DFT results

As measured, NaLiTe (Pnma) has a volume of 25.07 Å³/atom (diffraction). When NaLiTe (space group Pnma) is calculated with DFT (r2SCAN), the V/N is 24.5 Å3/atom.
We ran DFT (r2SCAN) on the vanadium iron silicide VFeSi (space group #62) and found that its V/N is 12.4 Å3/atom.
When BaGa2O4 (space group Ama2) is calculated with r2SCAN+U, the V/N is 15.8 Å3/atom.
When NaH2F3 (space group #63) is calculated with DFT (PBE), the V/N is 12.2 Å3/atom.
We ran DFT (PBE) on the copper magnesium scandium selenide Cu2MgScSe4 (space group #121) and found that its V/N is 24.4 Å3/atom.
We ran DFT (r2SCAN) on intermetallic Cu2AuAl (space group #129) and found that its V/N is 13.6 Å3/atom.
When molybdenum oxytrichloride (MoOCl3) (space group #113) is calculated with r2SCAN+rVV10, the V/N is 21.7 Å3/atom.
When the rubidium niobium bromide RbNbBr6 (space group #148) is calculated with r2SCAN+rVV10, the V/N is 31.5 Å3/atom.
We ran DFT (PBE) on the lanthanum palladium phosphide LaPdP (space group #194) and found that its V/N is 21.2 Å3/atom.
We ran r2SCAN+rVV10 on the lithium europium beryllium silicide Li2EuBe2Si2 (space group #166) and found that its V/N is 16.1 Å3/atom.
Experiment gives MgF2 (P42/mnm) a volume of 10.73 Å³/atom (diffraction). When magnesium fluoride (MgF2) (space group #87) is calculated with DFT (r2SCAN), the V/N is 13.4 Å3/atom.
We ran DFT (r2SCAN) on YHfO2N (space group Pna21) and found that its V/N is 12.8 Å3/atom.